DFT results

Q: What does DFT-r2SCAN give for the (11-23) face of rhombohedral Bi4Ga4CdS (R3m)?
A: The surface energy is 0.46 J/m2.

Task: estimate the r2SCAN+rVV10 result for monoclinic GeIr2O6 (C2/m).
Answer: density 10.36 g/cm³, energy above competing phases 201 meV/atom and cohesive energy 5.13 eV/atom

Q: What does DFT (LDA) give for Zr2Rh3Pd3 (Pmmm) (compare: mixture)?
A: The volume in LDA is 14.89 Å³ per atom, the formation energy in LDA is -0.763 eV per atom and the largest moment on an atom in LDA is 0.00 μB.

Task: estimate the DFT-r2SCAN result for the (1 1 1) face of monoclinic Ti4ZrN (C2/c).
Answer: work function 3.73 eV

Q: What does DFT-r2SCAN give for Sn5Se7 (P21/m)?
A: The bulk modulus is 14 GPa.

Q: What does the study of doping limits (r2SCAN, against HSE06's band edges) give for α-Zn2BaAs2 (Pnma)?
A: The n-type doping limit below the conduction-band bottom is 0.00 eV, the p-type doping limit above the valence-band top is -0.90 eV and the lower doping limit is -0.90 eV.

Task: estimate the a search for surface states (r2SCAN) result for cubic perovskite TiPbO3 (remark: the crystal distorts in a learned potential).
Answer: calculated reach of empty surface states into the gap 0.02 eV, calculated reach of filled surface states into the gap 0.00 eV and calculated part of the gap that surface states fill 0.02 eV

Q: What does DFT-r2SCAN give for Tc2FeSi (Pmn21)?
A: The shear modulus is 52 GPa and the Young's modulus is 144 GPa.

Q: What does DFT-r2SCAN give for the (102) surface of Sc5Zr5Ga6 (Amm2)?
A: The surface energy is 1.74 J/m2.

Task: estimate the r2SCAN+rVV10 result for beta-InSe (P63/mmc).
Answer: exfoliation energy 15.3 meV/Å²

Q: What does the study of doping limits (r2SCAN+rVV10, against HSE06's band edges) give for Mg4Se3S (R3m)?
A: The n-type doping limit below the conduction-band bottom is -0.66 eV, the p-type doping limit above the valence-band top is 0.36 eV and the lower doping limit is -0.66 eV.

Task: estimate the DFT-HSE06 result for triclinic CaGe2O5.
Answer: calculated least direct gap 4.64 eV, density 4.82 g/cm³ and energy above competing phases 3 meV/atom
When CaGe2O5 (phase not stated) is measured, the density is 4.86 g/cm³.

Task: estimate the r2SCAN, against HSE06's band edges result for Ag replacing Ga (AgGa) in monoclinic AlGa3N4 (Cm).
Answer: defect's donor level, below the conduction-band bottom 2.92 eV

Task: estimate the RPBE result for the (01-18) face of rhombohedral WTi3C4 (R-3m) (remark: on (01−18), next to C and Ti).
Answer: barrier to splitting gaseous N2 in RPBE 2.51 eV and transition-state energy for splitting N2 in RPBE 2.512 eV

Task: estimate the DFT-HSE06 result for m-NbLaO4.
Answer: least vertical distance from the electrons' band to the next, near its edge, in HSE06, up to 5 eV 0.12 eV

Task: estimate the DFT-r2SCAN result for the (011) surface of YMgCo2Ni2 (Imm2).
Answer: surface energy 1.74 J/m2

Q: What does HSEsol give for Cu8In4Al4OTe15 (P1)?
A: The volume is 27.3 Å³/atom.

Q: What does DFT-HSE06 give for CaB2O4(I)?
A: The calculated band gap is 7.13 eV.

Q: What does PBE0 give for CaZnF4 (I41/a)?
A: The calculated least direct gap is 8.39 eV, the density is 3.87 g/cm³ and the energy above competing phases is 7 meV/atom.

Task: estimate the r2SCAN+rVV10 result for orthorhombic Mo7MnS16 (Amm2).
Answer: volume 17.9 Å³/atom

Q: What does DFT-r2SCAN give for orthorhombic ZnK2Se2 (Ibam)?
A: The formation energy is -1.23 eV/atom.

Task: estimate the DFT-r2SCAN result for rhombohedral Fe2Mn3 (R-3m) (remark: the magnetic order is undecided).
Answer: largest atomic moment 3.60 μB, magnetisation 0.00 T, size of the spin polarisation at Fermi level 0.00 % and lead of parallel spins over the best other order -49 meV per magnetic atom

Q: What does DFT-HSE06 give for Sr4As2S (I-42d)?
A: The net magnetic moment is 0.00 μB/atom.

Q: What does DFT-r2SCAN give for the (14-50) face of rhombohedral Bi6SbO12 (R-3) (remark: perhaps lowered by a distortion)?
A: The surface energy is 0.39 J/m2.

Q: What does r2SCAN+U give for cubic perovskite SrFeO3 (Pm-3m)?
A: The largest atomic moment is 3.50 μB, the magnetisation is 0.82 T, the size of the spin polarisation at Fermi level is 97 % and the lead of parallel spins over the best other order is 28 meV per magnetic atom.
Experimentally, it has an ordered moment of 2.7 μB (cubic perovskite, for Fe, spiral order, near-stoichiometric oxygen) and a saturation moment per atom of 0.7 μB (in a saturating field, 4 K, pulsed-field magnetization along [111]).

Task: estimate the DFT-HSE06 result for rhombohedral ScKSe2 (R-3m).
Answer: volume 26.2 Å³/atom

Q: What does DFT-r2SCAN give for tetragonal W7Ti (P4/mmm)?
A: The density is 17.43 g/cm³, the energy above competing phases is -1 meV/atom and the states at Fermi level is 0.35 per eV per atom.

Q: What does DFT (LDA) give for hexagonal Zn3Zr (P63/mmc)?
A: The density is 7.88 g/cm³, the energy above competing phases is -21 meV/atom and the states at Fermi level is 0.39 per eV per atom.

Q: What does DFT-r2SCAN give for orthorhombic Bi2Ga2Y5 (Cmce)?
A: The formation energy is -0.90 eV/atom.

Task: estimate the DFT-HSE06 result for rhombohedral K2BrCl (R-3m).
Answer: calculated band gap 5.86 eV

Q: What does DFT-r2SCAN give for the (001) surface of Hf2ZnSb3 (P-4m2)?
A: The adsorption energy of F by r2SCAN is -1.041 eV.

Task: estimate the DFT-HSE06 result for trigonal ZnMg2As2 (P3m1).
Answer: calculated least direct gap 1.32 eV, calculated band gap with spin-orbit coupling 1.02 eV, density 4.35 g/cm³ and energy above competing phases 7 meV/atom